First-principles data

r²SCAN+rVV10 gives HfSSe (P21/m) (+0.8% uniaxial strain along [001]) an E<sub>strain</sub> of 0.587 meV atom⁻¹ and a uniaxial stress (+ tensile, − compressive) of 1.042 GPa. PET-MAD-S 1.6 (machine-learned potential) gives TiSi (Fm-3m) a Hill shear modulus of 39.61 GPa, a polycrystalline Young's modulus (Hill) of 107.1 GPa, a relative energy E<sub>rel</sub> (reference: Pnma structure) of 324.8 meV atom⁻¹ and a ν<sub>VRH</sub> of 0.352. Measurements on TiSi (Pnma) find a Young's modulus of 214.84 GPa. DFT (PBE) gives fluorite-type SnO<sub>2</sub> (same cell size and shape as ZrO<sub>2</sub>) a lowest zone-centre optic mode frequency (negative when imaginary) of 319.7 cm^-1. MACE-MPA-0 (machine-learned potential) predicts that In<sub>2</sub>CdSe<sub>2</sub>Te<sub>2</sub> (Fmm2) has a volume per atom of 33.9 Å³/atom. DFT (PBEsol) predicts that Ru<sub>2</sub>C<sub>3</sub> (P6<sub>3</sub>/mmc) has a theoretical E<sub>gap</sub> of 0.00 eV. DFT (r2SCAN) predicts that cubic perovskite AlBiO3 (Pm-3m) has a volume per atom of 10.6 Å³/atom. WC predicts that AsITe2 (Pmma, orthorhombic) (on the lattice of AuTe2I) has a theoretical E<sub>gap</sub> of 0.00 eV. DFT (PBE) gives a two-dimensional crystal of SnSe (isotropic in-plane strain of +3%) a theoretical E<sub>gap</sub> of 1.28 eV. DFT (PBE) predicts that rutile FeF<sub>2</sub> (P4<sub>2</sub>/mnm) (+2% [100] uniaxial strain, lateral dimensions fixed) has a net magnetic moment μ of 0.00 Bohr magnetons per atom. Experimentally, FeF2 (amorphous) has a saturation moment per atom of 1.3 μB (film, approximate; saturated at high field, below 21 K, magnetization). DFT (PBEsol) gives Fe<sub>4</sub>DyLu (F-43m) ((001) plane strained biaxially by +2.4%) a volume per atom of 14.8 Å³/atom. PBE+D2 predicts that LiAsSe<sub>2</sub> (Cc) has a theoretical E<sub>gap</sub> of 0.56 eV. As measured, LiAsSe2 (Cc) has a band gap of 1.06 eV (powder). vdW-DF-cx gives Zn<sub>4</sub>Mg<sub>3</sub>S<sub>3</sub>Se<sub>4</sub> (Imm2) (-4.5% equibiaxial strain in (001), other strain components zero) a theoretical E<sub>gap</sub> of 2.24 eV. DFT (LDA) gives Ti<sub>2</sub>S<sub>3</sub>O (Amm2) (under uniaxial strain of -1.6% in the [010] direction) (remark: doubtful: it includes the strain energy of another functional's geometry) an E<sub>strain</sub> of -0.126 meV atom⁻¹. DFT (PBE) predicts that ordered AlP<sub>0.125</sub>As<sub>0.875</sub> (Pm) has a m<sub>e</sub>* of 0.32 m_0. LDA (VWN) predicts that NdTe (Fm-3m) has an average DOS within approximately ±0.2 eV of the Fermi level of 8.163 states/eV per atom, a ⟨v<sub>F</sub>⟩ of 0.322 10⁵ m/s, a DOS spin polarization near E<sub>F</sub> of 96.63 % and a largest local magnetic moment (spin contribution) of 3.541 Bohr magnetons. Experimentally, NdTe (Fm-3m) has an ordered moment of 1.1 μB (cubic, for Nd, 4.2 K). DFT (PBE) gives MoZr<sub>3</sub>N<sub>4</sub> (Cmmm) (under an applied pressure of 6 GPa) a theoretical E<sub>gap</sub> of 0.00 eV.